Simulation summary

Task: estimate the GGA-PBEsol result for RaCr2Bi2 [No. 139] ((110)-plane biaxial strain: +2%, cell clamped out of plane).
Answer: magnetic moment per atom 0.00 μ_B/atom

Task: estimate the GGA-PBEsol result for WRu2Co [No. 166].
Answer: magnetic moment per atom 0.48 μ_B/atom

Task: estimate the AM05 result for FePt4Zn [No. 123] (biaxial ε∥ = -1.5%, (001) plane).
Answer: magnetic moment per atom 0.59 μ_B/atom

Q: What does LDA (VWN) give for Fe3Pt [No. 10]?
A: The magnetic moment per atom is 2.08 μ_B/atom.
When Fe0.75Pt0.25 (Pm-3m) is measured, the saturation moment per atom is 2.15 μB.

Q: What does WC give for WIr2Co [Amm2]?
A: The magnetic moment per atom is 0.14 μ_B/atom.

Q: What does r²SCAN give for Ag2CrO2 [P-3m1] (spins parallel)?
A: The magnetic moment per atom is 0.55 μ_B/atom.

Q: What does LAK give for cubic perovskite LaMnO3?
A: The magnetic moment per atom is 0.80 μ_B/atom.

Task: estimate the r²SCAN result for ReFe4Co4Ni [No. 99].
Answer: magnetic moment per atom 1.94 μ_B/atom